Simulation summary

* tetragonal In2Ba3O6 in I4/mmm, tetragonal, (110) in-plane biaxial strain of -2%: DFT-r2SCAN volume per atom 17 Å³ per atom; vs expt.: unstrained In2Ba3O6 (I4/mmm): volume 17.33 Å³/atom (diffraction)
* Ga2AlIn2N5 in R3m: DFT-r2SCAN volume per atom 13 Å³ per atom
* triclinic AgNbTaCl12 in P1, triclinic: rVV10 volume per atom 25 Å³ per atom
* rhombohedral ThSrCl6 in R-3, rhombohedral: r2SCAN0 volume per atom 33 Å³ per atom